With PBEsol, we obtain for Ti2NbSb in P4/mmm, no. 123 a ΔEf of -0.40 eV atom⁻¹. With SG4, we obtain for Rb2ScAlF4Cl4 in I4/mmm, no. 139 a ΔEf of -2.66 eV atom⁻¹. With PBEsol, we obtain for rock-salt vanadium(IV) carbide in Fm-3m, no. 225 a ΔEf of -0.51 eV atom⁻¹. Measurements on it find a formation enthalpy of -100 kJ/mol (NaCl-type). Calculations on Mo2RhAg5 in Amm2, no. 38 with HSE06 (remark: doubtful: it includes the strain energy of another functional's geometry) yield a ΔEf of 0.67 eV atom⁻¹. Calculations on CsPbI3 in Cmcm with AM05 yield a ΔEf of -1.36 eV atom⁻¹. Experimentally, CsPbI3 (Pnma) has a formation enthalpy of -538.9 kJ/mol, or -1.117 eV/atom (solution calorimetry in DMSO). Calculations on LiSbS in P2_1/m, no. 11 with r2SCAN+rVV10 yield a ΔEf of -0.87 eV atom⁻¹. With LDA, we obtain for Tl2LiCrH6 in P-3m1, no. 164 (remark: doubtful: it includes the strain energy of another functional's geometry) a ΔEf of 0.00 eV atom⁻¹. Calculations on Ba2BiVN4 in P4mm with r2SCAN (remark: doubtful: it includes the strain energy of another functional's geometry) yield a ΔEf of -0.56 eV atom⁻¹. Calculations on TaVN2 in P-3m1, no. 164 with MACE-MPA-0 (machine-learned potential) yield a ΔEf of -0.96 eV atom⁻¹. Calculations on Nb2PtAl3 in P63/mmc with HSE06 (remark: doubtful: it includes the strain energy of another functional's geometry) yield a ΔEf of -0.82 eV atom⁻¹. Calculations on K2CaTiSe4 in P1, no. 1 with PBEsol yield a ΔEf of -1.37 eV atom⁻¹. Calculations on RhTi7 in Fm-3m, no. 225 with rMS-RPBEl yield a ΔEf of -0.07 eV atom⁻¹. With LDA, we obtain for Nb2SiC in P6_3/mmc, no. 194 (remark: doubtful: it includes the strain energy of another functional's geometry) a ΔEf of -0.65 eV atom⁻¹. Calculations on NaNCO in Cmcm with r2SCAN+rVV10 yield a ΔEf of -0.27 eV atom⁻¹. Calculations on Ti5SnSi2 in I4/mcm, no. 140 with HSE06 (remark: doubtful: it includes the strain energy of another functional's geometry) yield a ΔEf of -0.64 eV atom⁻¹. With optB86b-vdW, we obtain for RbSiTe2 in I4/mcm, no. 140 (remark: doubtful: it includes the strain energy of another functional's geometry) a ΔEf of -0.40 eV atom⁻¹.